Simulation summary

shandite SnInCo₃S₂ by HSE06 → computed smallest direct band-gap energy Eg,dir 0.83 eV
Y2Zr2O7 (space group Fd-3m) by HSE06 → computed smallest direct band-gap energy Eg,dir 4.46 eV
VNiO₃ (space group P1̄, No. 2) by r2SCANh → computed smallest direct band-gap energy Eg,dir 1.92 eV, crystal density 5.41 g/cm^3, energy above the convex hull of competing phases 7 meV per atom
thorium(IV) nitride (space group I4̄3d, No. 220) by HSE06 → computed smallest direct band-gap energy Eg,dir 2.80 eV
beryllium phosphide (space group Ibam, No. 72) by r²SCAN → computed smallest direct band-gap energy Eg,dir 1.37 eV
AgCs (space group Fm3̄m, No. 225) by HSE06 → computed smallest direct band-gap energy Eg,dir 1.24 eV
MoPb₃O₆ (space group C2/c, No. 15) by HSE06 → computed smallest direct band-gap energy Eg,dir 3.20 eV, crystal density 7.35 g/cm^3
ordered Ge₀.₇₅Si₀.₂₅O₂ (space group Cmmm, No. 65) by HSE06 → computed smallest direct band-gap energy Eg,dir 4.52 eV, crystal density 5.83 g/cm^3, energy above the convex hull of competing phases 60 meV per atom
ordered ZnSe₀.₅S₀.₅ (space group R3m, No. 160) by HSE06 → computed smallest direct band-gap energy Eg,dir 2.67 eV
Cs₂Ge₂Te₅ (space group C2/c, No. 15) by HSE06 → computed smallest direct band-gap energy Eg,dir 1.69 eV
Pb2FeOsO6 (space group R3) by HSE06 → computed smallest direct band-gap energy Eg,dir 2.17 eV, crystal density 10.06 g/cm^3, energy above the convex hull of competing phases 36 meV per atom
Al6WO12 (space group P1) by HSE06 → computed smallest direct band-gap energy Eg,dir 4.33 eV, computed fundamental gap including spin–orbit effects 4.21 eV, crystal density 5.07 g/cm^3, energy above the convex hull of competing phases 87 meV per atom
YSb₃Se₆ (space group P2₁/c, No. 14) by r²SCAN → computed smallest direct band-gap energy Eg,dir 1.63 eV
Hg3Zn4Se7 (space group P63) by HSE06 → computed smallest direct band-gap energy Eg,dir 1.19 eV
YInS2 (space group R-3m) by HSE06 → computed smallest direct band-gap energy Eg,dir 2.62 eV
Ca3Cr2O8 (space group C2/c) by HSE06 → computed smallest direct band-gap energy Eg,dir 2.44 eV, crystal density 3.58 g/cm^3
ordered Sn₀.₆₂₅Ge₀.₁₂₅Si₀.₂₅ (space group I4̄, No. 82) by HSE06 → computed smallest direct band-gap energy Eg,dir 0.34 eV
SrCaZn2O4 (space group P21/c) by HSE06 → computed smallest direct band-gap energy Eg,dir 3.88 eV
PtAsP (space group P2₁3, No. 198) by HSE06 → computed smallest direct band-gap energy Eg,dir 1.79 eV, computed fundamental gap including spin–orbit effects 1.11 eV
MnCaNI (space group Pmmn, No. 59) by HSE06 → computed smallest direct band-gap energy Eg,dir 2.23 eV
ScCuTe₂ (space group P3m1, No. 156) by HSE06 → computed smallest direct band-gap energy Eg,dir 1.50 eV
Pb2TeSe (space group I41/amd) by HSE06 → computed smallest direct band-gap energy Eg,dir 0.77 eV [experiment: PbSe0.5Te0.5 (alloy, Fm-3m): band gap = 0.3 eV (300 K, optical gap)]
sulfur dioxide (space group Imm2, No. 44) by HSE06+D3 → computed smallest direct band-gap energy Eg,dir 5.01 eV, crystal density 1.85 g/cm^3, energy above the convex hull of competing phases 24 meV per atom [experiment: SO2 (phase not stated): density = 1.928 g/cm³ (82 K)]
Rb8Ge4Sb4O3S13I4 (space group P1) by HSE06 → computed smallest direct band-gap energy Eg,dir 2.88 eV
CrTl₂LiF₆ (space group R3̄m, No. 166) by HSE06 → computed smallest direct band-gap energy Eg,dir 5.13 eV
barium tellurite (space group R3̄, No. 148) by HSE06 → computed smallest direct band-gap energy Eg,dir 5.46 eV, computed fundamental gap including spin–orbit effects 5.26 eV, crystal density 4.91 g/cm^3, energy above the convex hull of competing phases 67 meV per atom [experiment: BaTeO3 (P21/m): smallest direct gap = 3.8 eV (powder, diffuse reflectance), optical gap = 3.8 eV (from a Tauc plot for direct transitions, at an unstated temperature, by diffuse reflectance, on a powder)]
Ga₄N₃ (space group C2/m, No. 12) by HSE06 → computed smallest direct band-gap energy Eg,dir 1.84 eV, crystal density 6.33 g/cm^3, energy above the convex hull of competing phases 392 meV per atom
VMn₃S₄ (space group Pm3̄m, No. 221) by HSE06 → computed smallest direct band-gap energy Eg,dir 3.20 eV
Y3Si6N11 (space group P4bm) by HSE06 → computed smallest direct band-gap energy Eg,dir 4.34 eV
SnAl₆Ga₃LiAs₁₀ (space group R3m, No. 160) by HSE06 → computed smallest direct band-gap energy Eg,dir 1.91 eV
calcium hafnate (space group R3̄, No. 148) by HSE06 → computed smallest direct band-gap energy Eg,dir 6.74 eV
ilmenite SnTiO₃ by HSE06+D3 → computed smallest direct band-gap energy Eg,dir 2.21 eV, crystal density 4.88 g/cm^3, energy above the convex hull of competing phases 44 meV per atom